Computed values

SnInCu2 in Pmmn, initial space group Pmmn | r²SCAN+SOC | density of states within about 0.2 eV of the Fermi level 0.328 states/eV per atom
Cd4S3 in R-3m | r2SCAN meta-GGA | density of states within about 0.2 eV of the Fermi level 0.126 states/eV per atom
CuAgCo5 in I4mm | r2SCAN meta-GGA | density of states within about 0.2 eV of the Fermi level 0.763 states/eV per atom | spin polarisation near the Fermi level -65.23 % | largest spin moment on one atom 2.018 μB
Nb3B2 in P4/mbm | DFT-LDA | density of states within about 0.2 eV of the Fermi level 0.270 states/eV per atom
CoNi2Se4 in C2/m, -0.5% biaxial strain in the (010) plane | TM | density of states within about 0.2 eV of the Fermi level 0.608 states/eV per atom
eta-AuSn4 in Ccce, +4.5% shear strain between [010] and [001] | GGA-PBEsol | density of states within about 0.2 eV of the Fermi level 0.451 states/eV per atom | shear stress 0.234 GPa
Co in Im-3m | r²SCAN+SOC | density of states within about 0.2 eV of the Fermi level 0.961 states/eV per atom | largest spin moment on one atom 1.990 μB | largest orbital moment on one atom, in size 0.068 μB | energy relative to the Pm-3n structure -88.51 meV/atom; vs experiment: Co (Im-3m): ordered moment = 1.7 μB (film, for Co)
Ga4Fe5Mn in P4/mmm, +2.25% [100]/[001] shear strain | HSE06 hybrid DFT (remark: doubtful: it relaxed to a cell whose proportions differ from the given one's by over 8%) | density of states within about 0.2 eV of the Fermi level 0.260 states/eV per atom | spin polarisation near the Fermi level -11.42 % | largest spin moment on one atom 4.028 μB | energy relative to the unstrained cell 10.01 meV/atom | shear stress 0.911 GPa